[HSE06] TaON (C2/m): calculated band gap = 3.42 eV [experiment: optical gap 2.15 eV (roughly, at an unstated temperature)]
[HSE06] Cs2Al2Sb2O7 (P-3m1): calculated band gap = 4.72 eV
[r2SCAN] ScW2 (Fd-3m, #227): calculated band gap = 0.00 eV
[r2SCAN] CsLiF2 (C2/c, #15): calculated band gap = 7.40 eV
[HSE06] LiBeN (P21/c, #14): calculated band gap = 3.22 eV
[r2SCAN] GdOSe (I4/mmm, #139): calculated band gap = 1.36 eV
[HSE06] Rb2SF6 (Fm-3m, #225): calculated band gap = 5.07 eV
[HSE06] cotunnite-type SrCl2: calculated band gap = 6.73 eV [experiment: SrCl2 (Fm-3m): band gap 7.5 eV]
[HSE06] InSbO4 (P21/c): calculated band gap = 2.81 eV
[HSE06] NaTmF4 (I41/amd, #141) (remark: 4f levels left out): calculated band gap = 9.42 eV
[r2SCAN+rVV10] LiPO3 (P31, #144): calculated band gap = 6.41 eV
[r2SCAN] Ca2Pt3O8 (R-3m, #166): calculated band gap = 1.44 eV